Computed values

- parawollastonite-type cadmium metasilicate, +2% strain applied along the [010] axis: GGA-PBEsol lattice constant a 6.924 Å, lattice constant b 7.427 Å, lattice constant c 14.96 Å, density 4.897 g/cm³, mean distance to the nearest neighbour 1.745 Å, shortest distance from O to its first shell of neighbours 1.605 Å; vs lab value: CdSiO3 (P21/c): a = 6.946, b = 7.256, c = 15.07 Å (on the paper's own axes); unstrained CdSiO3 (monoclinic, P21/c): density = 5.1 g/cm³ (298 K)
- SrCrO₂ (P4/mmm): PET-OMat-S (machine-learned potential) (remark: not the ground state) elastic constant C44 49.46 GPa, Poisson's ratio (Hill average) 0.213, longitudinal speed of sound in a polycrystal 6.407 km/s, transverse speed of sound in a polycrystal 3.867 km/s, elastic Debye temperature 523.5 K
- W₂S₂SeTe (P3m1), (0001)-plane biaxial strain: -1%: LDA theoretical band gap 0.70 eV
- Co2Pt (Cmcm), -2.4% uniaxial strain along [100]: GGA-PBEsol density of states within about 0.2 eV of the Fermi level 0.784 states/eV per atom, spin polarisation near the Fermi level -62.16 %, largest spin moment on one atom 1.741 μB, magnetocrystalline anisotropy (positive for an easy axis) 0.495 meV/atom, magnetocrystalline anisotropy per volume (positive for an easy axis) 6.609 MJ/m³, orbital moment of the most magnetic element 0.053 μB
- CaCuO2 (P4/mmm), +1.8% shear strain between [001] and [100]: WC density of states within about 0.2 eV of the Fermi level 0.176 states/eV per atom, mean Fermi velocity 6.687 10⁵ m/s, energy relative to the unstrained cell 0.464 meV/atom, shear stress 0.704 GPa
- Z phase (NbCrN): BEEF-vdW volume 11.3 Å³/atom; vs lab value: volume = 11.36 Å³/atom (diffraction)
- Co2Pt3 (C2/m), on the lattice of Co2Ni3: GGA-PBEsol net moment 0.56 μB/atom
- Ba2MnIn2O6 (R-3m): HSE theoretical band gap 0.75 eV
- V2Pd3Au3 (Fmmm): r²SCAN+rVV10 net moment 0.66 μB/atom
- CoNiCu₃ (Cm), +1.8% shear, axes [001] and [010]: GGA-PBEsol mean distance to the nearest neighbour 2.436 Å, shortest distance from Cu to its first shell of neighbours 2.470 Å, longest distance from Cu to its first shell of neighbours 2.549 Å
- TaMo₂S₃Se₃ (Cm), (001)-plane biaxial strain: +1.5%: r²SCAN+D3(BJ) lattice constant a 12.81 Å, lattice constant b 3.351 Å, lattice constant c 9.798 Å, density 6.494 g/cm³, mean distance to the nearest neighbour 2.463 Å, shortest distance from Ta to its first shell of neighbours 2.437 Å
- BaLaNiSbO6 (Cm), at 4 GPa: HSE theoretical band gap 4.09 eV
- YbB₁₂ (ytterbium dodecaboride) (Fm3̄m), fixed PuB₁₂ cell: PBEsol+D3(BJ)-ATM lowest optical phonon at the zone centre (negative if imaginary) 50.20 cm⁻¹
- MoWCoNi₂Si₄ (C2), at 12 GPa: r²SCAN longest distance from Co to its first shell of neighbours 2.502 Å, change in volume -5.314 %
- KO₂I (C2/c): MACE-MPA-0 (machine-learned potential) (remark: without LO-TO splitting) top optical phonon 658 cm-1
- Cu₂HfZr₂S₈ (C2/m): HSE theoretical band gap 0.00 eV